Calculated properties

Na₂ZnTiO₄ in P1, triclinic; r2SCAN meta-GGA; mean atomic volume 13.8 Å^3/atom
Sc2BCl in R-3m; r²SCAN+rVV10; mean atomic volume 17.3 Å^3/atom
Ti₃Fe₉Ge₄ in Pm3̄m, cubic; r2SCAN meta-GGA; mean atomic volume 12.3 Å^3/atom
AcPtSb in F4̄3m, cubic; r²SCAN+rVV10; mean atomic volume 28.6 Å^3/atom
Gd2S3 in I-42d; r2SCAN meta-GGA; mean atomic volume 22.3 Å^3/atom; vs lab value: Gd2S3 (Pnma): volume 22.06 Å³/atom (293 K, diffraction)
Li₂Ni₃RuO₈ in C2/m, monoclinic; r²SCAN+U; mean atomic volume 9.9 Å^3/atom
ordered Ta₀.₅Nb₀.₅O₂I in P2₁/m, monoclinic; r2SCAN meta-GGA; mean atomic volume 19.8 Å^3/atom
Hf₃O₂Se₂S₂ in P3̄m1, trigonal; r²SCAN+rVV10; mean atomic volume 19.4 Å^3/atom
Zr₂Ir₇Te in I4/mmm, tetragonal; DFT (PBE); mean atomic volume 17.9 Å^3/atom
Al₃SbSe₄ in C2/m, monoclinic; r²SCAN+rVV10; mean atomic volume 27.2 Å^3/atom
SrMg₂FeH₈ in P3̄m1, trigonal, without spin polarization; r2SCAN meta-GGA; mean atomic volume 9.4 Å^3/atom
Mn₃SiN₄ in P4̄3m, cubic; r2SCAN meta-GGA; mean atomic volume 10.8 Å^3/atom
NbBS in P63/mmc; r²SCAN+rVV10; mean atomic volume 14.0 Å^3/atom
Cs3LuCl6 in R-3c; DFT (PBE); mean atomic volume 40.8 Å^3/atom
CrSeF in I4₁md, tetragonal; DFT (PBE); mean atomic volume 19.0 Å^3/atom
TiVF₆ in P312, trigonal; r²SCAN+U; mean atomic volume 12.3 Å^3/atom
Cs₂YScO₄ in Cmc2₁, orthorhombic; DFT (PBE); mean atomic volume 26.4 Å^3/atom
PrSF in P4/nmm, tetragonal; DFT (PBE); mean atomic volume 18.7 Å^3/atom; vs lab value: volume 18.06 Å³/atom (diffraction)
tin hexaselenohypodiphosphate in R3̄, rhombohedral; optB86b-vdW; mean atomic volume 27.2 Å^3/atom; vs lab value: Sn2P2Se6 (P21/c): volume 25.25 Å³/atom (diffraction)
K₅Sc₃Mo₂S₁₀ in C2/m, monoclinic; r²SCAN+rVV10; mean atomic volume 21.8 Å^3/atom
Mg2PdF6 in P-31m; r²SCAN+rVV10; mean atomic volume 12.2 Å^3/atom
NaTlCl₄ in P2₁/c, monoclinic; r2SCAN meta-GGA; mean atomic volume 27.0 Å^3/atom
Ru₂B₃ in P6₃/mmc, hexagonal; r2SCAN meta-GGA; mean atomic volume 9.3 Å^3/atom; vs lab value: volume 9.36 Å³/atom (diffraction)
Sc₃Ti₂Ga₃ in P6₃/mcm, hexagonal; DFT (PBE); mean atomic volume 19.1 Å^3/atom
NaCl-type caesium bromide; r²SCAN+rVV10; mean atomic volume 47.1 Å^3/atom
LaPtIn₄ in Pmma, orthorhombic; r2SCAN meta-GGA; mean atomic volume 24.2 Å^3/atom
NaCa2N6 in Immm; r2SCAN meta-GGA; mean atomic volume 12.9 Å^3/atom
melilite-type Pb₂ZnSi₂O₇; r2SCAN meta-GGA; mean atomic volume 14.2 Å^3/atom
Sr₂Ni₃Sb₂O₁₂ in P312, trigonal; r2SCAN meta-GGA; mean atomic volume 13.6 Å^3/atom
Ti2MnCo2Ga in R-3m; r2SCAN meta-GGA; mean atomic volume 13.5 Å^3/atom
Ba4La2SiTe5 in P-3m1; r²SCAN+rVV10; mean atomic volume 39.1 Å^3/atom
Li₃YBi₂ in P3̄m1, trigonal; r²SCAN+rVV10; mean atomic volume 22.4 Å^3/atom